Q: What does GW (G0W0@PBE) give for a (11-20)-oriented surface of HgAsP in R3m (5.1 Å thin film)?
A: The theoretical band gap is 1.53 eV.

Q: What does WC give for a (110)-oriented surface of Pb₄SnS₅ in C2/m (7.8 Å thin film)?
A: The theoretical band gap is 1.18 eV.
As measured, bulk Pb0.8Sn0.2S (alloy, Pnma) has a band gap of 1.22 eV (295 K, diffuse reflectance).

Q: What does HSE06 give for a (010)-oriented surface of TlGeI₃ in Pnma (6.5 Å thin film)?
A: The theoretical band gap is 2.80 eV.

Q: What does HISS give for the (100) surface of Cs2SnBrI3 in Immm (14.4 Å film)?
A: The theoretical band gap is 1.92 eV.

Q: What does HSE06 give for SrCaWO₅ in P1?
A: The theoretical band gap is 4.72 eV.

Q: What does HISS give for a (100)-oriented surface of Zr₂PtGe₂ in P4/mbm (9.8 Å thin film)?
A: The theoretical band gap is 0.00 eV.

Q: What does PBEsol give for CuAlSeTe in Cc?
A: The theoretical band gap is 0.99 eV.

Task: estimate the v2-sregTM result for Zr₄Ru in I4/m.
Answer: theoretical band gap 0.00 eV

Task: estimate the HSE03 result for a (010)-oriented surface of HfSn₂SiO₈ in Immm (9.8 Å thin film).
Answer: theoretical band gap 2.42 eV

Task: estimate the HSE06+D3(BJ) result for a nanosheet of titanium diselenide in R-3m (thickness of 2 layers).
Answer: theoretical band gap 0.00 eV
As measured, TiSe2 (normal phase, 3 trilayers, P-3m1) has a band gap of 0.04 eV (few layers, film, 3 layers, 300 K, ARPES lineshape fitting).

Q: What does HISS give for a (010)-oriented surface of copper(III) oxide in Fdd2 (8.9 Å thin film)?
A: The theoretical band gap is 2.02 eV.

Q: What does HSE06 give for a (111)-oriented surface of Rb₂PdF₆ in Fm-3m (19.8 Å thin film)?
A: The theoretical band gap is 4.74 eV.

Q: What does HSE06 give for a (10-10)-oriented surface of Ti₆SnSb₂ in P-62m (18.6 Å thin film)?
A: The theoretical band gap is 0.00 eV.

Task: estimate the HSE06 result for a (010)-oriented surface of BaPbHgO₂Br₂ in Cm (6.2 Å thin film).
Answer: theoretical band gap 3.81 eV

Q: What does sX-LDA give for a (11-20)-oriented surface of PbCdSnS₃ in P3m1 (6.0 Å thin film)?
A: The theoretical band gap is 0.76 eV.

Q: What does r2SCAN+SOC give for a (11-20)-oriented surface of AuSnAs in P3m1 (9.8 Å thin film)?
A: The theoretical band gap is 0.00 eV.

Q: What does r²SCAN give for the (110) surface of HfNb2CN2 in I4mm (11.1 Å film)?
A: The theoretical band gap is 0.00 eV.

Q: What does rVV10 give for a nanosheet of Cu₂MoBr₆ in R-3 (1L)?
A: The theoretical band gap is 0.00 eV.

Task: estimate the r2SCAN+D4 result for KLiMgO₂ in C2/m.
Answer: theoretical band gap 4.27 eV

Task: estimate the r²SCAN result for the (001) surface of WP4 in C2/c (8.1 Å film).
Answer: theoretical band gap 0.00 eV

Task: estimate the BLYP result for Sc₂C₃N₆ in C2/m.
Answer: theoretical band gap 1.71 eV

Q: What does r2SCAN+rVV10 give for a (001)-oriented surface of Sc₄FeTe in C2/c (10.1 Å thin film)?
A: The theoretical band gap is 0.00 eV.

Q: What does HSE06 give for HfTaCrN₃ in C2/m?
A: The theoretical band gap is 0.00 eV.

Task: estimate the PBEsol result for a (010)-oriented surface of KCNS in Pbcm (9.9 Å thin film).
Answer: theoretical band gap 4.17 eV